crystal, symmetry, functional, remark, calculated bandgap [eV], experimental value
Cu2WSe4, I-42m, an optimally tuned hybrid with spin-orbit coupling, -, 2.3, -
C15 Mg2Nd, -, DFT (PBE), 4f levels left out, 0.0, -
Li2Fe3O8As, Imm2, r2SCAN+U, -, 1.4, -
Ni2Ta5C3, I4/mmm, r2SCAN meta-GGA, -, 0.0, -
Hg2As3I, C2/c, HSE06 hybrid DFT, -, 1.4, -
silver indium telluride (AgInTe2), P-4m2, HSE06 hybrid DFT, -, 0.7, AgInTe2 (I-42d): band gap = 1.04 eV
TlRbBr3, P4/mmm, HSE06 hybrid DFT, -, 3.0, -
rocksalt tin telluride, Fm-3m, HSEsol, -, 0.1, band gap = 0.3 eV (NaCl type)
Y2CaTe4, R-3m, HSE06 hybrid DFT, -, 1.7, -
NbRb2HO3, I4mm, HSE06 hybrid DFT, -, 2.7, -
VSiP, P4/nmm, DFT-LDA, -, 0.0, -
LaBiV2O8, I-4m2, HSE06 hybrid DFT, -, 4.4, -
AlLiSeBr2, C222, HSE06 hybrid DFT, -, 4.8, -
InPd2Np2, P4/mbm, r2SCAN meta-GGA, -, 0.0, -
BaHg3Tl, I4mm, r2SCAN meta-GGA, -, 0.0, -
La2IrBr2, P-3m1, r2SCAN+rVV10, -, 0.0, -
CsBiF6, R-3, HSE06 hybrid DFT, -, 5.4, -
MgCaP2Se6, P-31c, HSEsol, -, 3.0, -
Cs3ZnCl5, P2221, r2SCAN+rVV10, -, 5.3, -
Na3AgBi2O6, C2, HSE06 hybrid DFT, -, 2.3, -
AuCOCl, Cmcm, r2SCAN+rVV10, -, 2.6, -
Li3Lu2As3, R-3m, r2SCAN+rVV10, -, 0.0, -
LuS2, P21/c, HSE06 hybrid DFT, -, 1.2, -
(SBr3)(BBr4), Pc, r2SCAN+rVV10, -, 1.8, -